DFT results

Task: estimate the r2SCAN+rVV10 result for monoclinic Ag6GeWS8 in Pm (remark: doubtful).
Answer: m_h* (harmonic average over directions) 0.780 m₀

Task: estimate the DFT (PBEsol) result for orthorhombic GaCl2 in Pnna (remark: doubtful).
Answer: m_h* (harmonic average over directions) 2.640 m₀

Q: What does DFT (PBE) give for Cs2PdI2F4 in C2/m (+0.5% uniaxial strain along [010]) (remark: doubtful)?
A: The m_h* (harmonic average over directions) is 0.222 m₀.

Task: estimate the DFT (PBEsol) result for monoclinic BaTiO2S in Pm (uniaxial [010] strain of -2.4%).
Answer: m_h* (harmonic average over directions) 0.669 m₀

Q: What does vdW-DF-cx give for a freestanding sheet of SnPt2S2Te3Se (-2.4% uniaxial strain along the shortest lattice vector)?
A: The m_h* (harmonic average over directions) is 0.572 m₀.

Task: estimate the LAK result for cubic HfPtSi in F-43m.
Answer: m_h* (harmonic average over directions) 0.380 m₀, Hill shear modulus 73.61 GPa, Hill-averaged Young's modulus 192.7 GPa, C11 242.2 GPa and C12 131.4 GPa

Q: What does DFT (r2SCAN) give for tetragonal La2YAlO6 in P4/mmm (remark: doubtful)?
A: The m_h* (harmonic average over directions) is 0.690 m₀.

Task: estimate the DFT (LDA) result for orthorhombic AlB3N4 in Amm2 (remark: doubtful).
Answer: m_h* (harmonic average over directions) 1.337 m₀

Q: What does DFT (PBEsol) give for orthorhombic HfZrTi2S8 in Pmm2?
A: The m_h* (harmonic average over directions) is 0.320 m₀.

Task: estimate the PBE+D3 result for monoclinic Mg2CdCaSe4 in Cm ((001)-plane biaxial strain: +2%).
Answer: m_h* (harmonic average over directions) 0.740 m₀

Task: estimate the DFT (PBE) result for chalcopyrite CuGaTe2 (remark: doubtful: the gap is so narrow that the bands may be inverted).
Answer: m_h* (harmonic average over directions) 0.066 m₀
Measurements on CuGaTe2 (I-42d) find a hole mass of 0.65 m_e (powder, doped, 300 K, density-of-states mass from measured Seebeck and Hall data).

Q: What does r2SCAN+D3(BJ) give for beta-BiI in C2/m (remark: doubtful)?
A: The m_h* (harmonic average over directions) is 0.497 m₀.